Simulation summary

When monoclinic InGaO3 is calculated with DFT (PBE), the calculated energy band gap is 1.42 eV. Experimentally, it has a band gap of 3.3 eV (β-Ga2O3 type, approximate). We ran DFT (PBEsol) on cubic sodium hexafluoroindate (space group Fm-3m, #225) (at 10 GPa) and found that its average volume per atom is 13.0 Å³/atom. We ran DFT (PBE) on ZrMoN2 (space group P-3m1) (+1.5% biaxial strain in the (11-20) plane) and found that its lattice strain Δd/d0 of the (11-20) planes is -0.988 %. We ran DFT (LDA) on Al2PAs (space group R3m) and found that its average volume per atom is 21.1 Å³/atom. When ferroelectric lithium metaniobate (space group R3c, #161) (-1.5% equibiaxial strain in (10-10)) is calculated with DFT (PBEsol) (remark: without LO-TO splitting), the top zone-centre optical mode is 886 cm⁻¹. In the lab, unstrained LiNbO3 (R-3) shows a highest zone-centre phonon of 738 cm⁻¹ (powder, Raman scattering). When hexagonal Sc2InGaO6 (space group P-6m2, #187) is calculated with HSEsol, the calculated energy band gap is 3.93 eV. When orthorhombic MgPb2S2Se (space group Imm2, #44) (+0.5% equibiaxial strain in (100)) is calculated with DFT (PBE), the average volume per atom is 25.3 Å³/atom. When trigonal Fe2PdCo (space group P3m1, #156) is calculated with PET-OMat-S (machine-learned potential) (remark: without LO-TO splitting), the top zone-centre optical mode is 248 cm⁻¹. We ran PET-OMat-S (machine-learned potential) on fcc nickel and found that its aggregate compressional wave velocity VP is 6.045 km/s, its isotropic aggregate VS is 3.207 km/s and its Debye temperature (elastic) is 483.3 K. Measurements on it find a longitudinal speed of sound of 5630 m/s (from measured elastic properties), a transverse speed of sound of 3 km/s (approximate) and a Debye temperature of 450 K (face-centered cubic, calorimetric, low-temperature specific heat). We ran EAM (force field) on TaW2 (space group Fmmm) (-2.4% biaxial strain in the (001) plane) (remark: without LO-TO splitting) and found that its top zone-centre optical mode is 201 cm⁻¹. When monoclinic In3GaAs4 (space group Pm, #6) is calculated with MACE-MPA-0+D3(BJ) (machine-learned potential), the ΔHf is -0.21 eV/atom. We ran HSEsol on a sheet of MnBiSbTe4 and found that its E_vac − E_CBM is 4.05 eV.